Computed values

MEAM (force field) gives Co2Pd (P-3m1) (remark: without LO-TO splitting) a maximum zone-center phonon frequency (no LO-TO splitting) of 303 1/cm.
DFT (PBEsol) predicts that an ultrathin sheet of NbSSe (+1% biaxial strain in its plane) has a DOS within ~0.2 eV of EF of 0.910 states/eV per atom, a strain energy of 2.338 meV per atom and an average in-plane stress (tensile positive) of 1.353 N/m.
PBE+D3 gives In₄ZnCdO₈ (F4̄3m, #216) (remark: doubtful) a hole effective mass (harmonic mean over directions) of 4.044 m_0.
rVV10 predicts that ottemannite Sn2S3 (Pnma) (+3% biaxial strain in the (010) plane) has a longest Sn bond length in the first coordination shell of 3.524 Å and an εzz (z normal to the (010) plane) of -1.363 %.
rigid-ion Morse (force field) gives SnTiBa₂O₆ (P4/mmm, #123) (+2.4% uniaxial strain along [001]) an average volume per atom of 13.6 Å³/atom.
rev-vdW-DF2 gives Al₂Ga₃AsSb₄ (Cm, #8) a theoretical band-gap energy of 0.42 eV.
PET-OMat-S (machine-learned potential) gives Ni₄Co₂RuMn (Pmm2, #25) a min. optical phonon freq. at Γ (imag. as negative) of 133.0 1/cm.
MACE-MPA-0+D3(BJ) (machine-learned potential) gives Ga2SeS (P63mc) (-0.75% biaxial strain in the (0001) plane) an average volume per atom of 23.4 Å³/atom.
PBE+D3 gives ZnSn₂O₃ (Cmm2, #35) an electron effective mass m* of 0.49 m_0.
As measured, unstrained CoVSi (Pnma) has a volume of 12.23 Å³/atom (293 K, diffraction). r2SCAN meta-GGA gives CoVSi (F4̄3m, #216) (+1% biaxial strain in the (001) plane) an average volume per atom of 13.1 Å³/atom.
revTPSS predicts that Ruddlesden-Popper ZrSr₂O₄ (I4/mmm, #139) (+2.4% biaxial strain in the (001) plane) (remark: doubtful) has an electron effective mass m* of 0.55 m_0.
r2SCAN meta-GGA predicts that L12 Pd₃Pt has a DOS within ~0.2 eV of EF of 1.839 states/eV per atom and an average Fermi velocity of 2.756 10⁵ m/s.
DFT-LDA predicts that GaInPAs (Pmm2, #25) has a GH of 38.56 GPa and a Young's modulus (Voigt–Reuss–Hill average) of 98.07 GPa.
DFT (PBEsol) predicts that Ga₅InP₃As₃ (P3m1, #156) (at 1.5 GPa) has a hole effective mass (harmonic mean over directions) of 0.109 m_0.
DFT (PBE) predicts that CdSnSe₂ (P3m1, #156) has an average volume per atom of 34.0 Å³/atom.
DFT (PBEsol) gives AlGa₅As₆ (P3m1, #156) (+2.4% biaxial strain in the (0001) plane) an average volume per atom of 23.6 Å³/atom.